La2TaNbO8 [Cm] by MACE-MPA-0+D3(BJ) (machine-learned potential) -> volume per atom 14 Å³ per atom
Ba2SrNBi [P4/mmm] by SevenNet-0 (machine-learned potential) -> volume per atom 34 Å³ per atom
calcium tungstate (CaWO4) [I41/amd] by PBEsol -> volume per atom 15 Å³ per atom; vs measured: CaWO4 (I41/a): volume 13.04 Å³/atom (298 K, diffraction)
SrCa3Pt2Cu2Al8 [Cm] by HSE06 -> volume per atom 20 Å³ per atom
MnCo2 [Cmcm] by MEAM (force field) -> volume per atom 11 Å³ per atom
Hf4Co2SnSb [P-1] by r2SCAN -> volume per atom 19 Å³ per atom
SrHg2InBi [C2/m] by PET-OMAD-S (machine-learned potential) -> volume per atom 28 Å³ per atom
Co12NiPd3 [P-6m2] by EAM (force field) -> volume per atom 12 Å³ per atom
In8NAs7 [R3] by PET-OMat-S (machine-learned potential) -> volume per atom 25 Å³ per atom
Ba4TeSe3 [Im-3m] by PET-OMAD-S (machine-learned potential) -> volume per atom 32 Å³ per atom
vanadium dioxide(R) by MACE-MPA-0 (machine-learned potential) -> volume per atom 10 Å³ per atom; vs measured: volume 9.77 Å³/atom (diffraction)
scheelite YLF by r2SCAN -> volume per atom 12 Å³ per atom; vs measured: volume 11.93 Å³/atom (diffraction)
IrCoCuAl [F-43m] by r2SCAN -> volume per atom 13 Å³ per atom
Sc3Hf2N4 [C2/m] by PBEsol -> volume per atom 13 Å³ per atom
ZrW2Cr2MoN6 [P312] by PBEsol -> volume per atom 10 Å³ per atom
Li2Ga2SeS3 [C2] by PET-MAD-S 1.6+D3(BJ) (machine-learned potential) -> volume per atom 20 Å³ per atom
silicon monotelluride (SiTe) [R-3m] by rev-vdW-DF2 -> volume per atom 26 Å³ per atom
TiMnSb [P63/mmc] by PET-OMat-S (machine-learned potential) -> volume per atom 17 Å³ per atom
HfZrTiPtS8 [P2/m] by r2SCAN+D3(BJ) -> volume per atom 21 Å³ per atom
W2MoN3 [P-6m2] by PBEsol -> volume per atom 10 Å³ per atom
YNi2Sb2 [P4/nmm] by MACE-MPA-0 (machine-learned potential) -> volume per atom 20 Å³ per atom
In2Al3GaN6 [Pm] by PBEsol -> volume per atom 12 Å³ per atom
SrInGaS4 [I222] by PET-MAD-S 1.6 (machine-learned potential) -> volume per atom 25 Å³ per atom
TiCo2Al5 [P2/m] by SevenNet-0 (machine-learned potential) -> volume per atom 14 Å³ per atom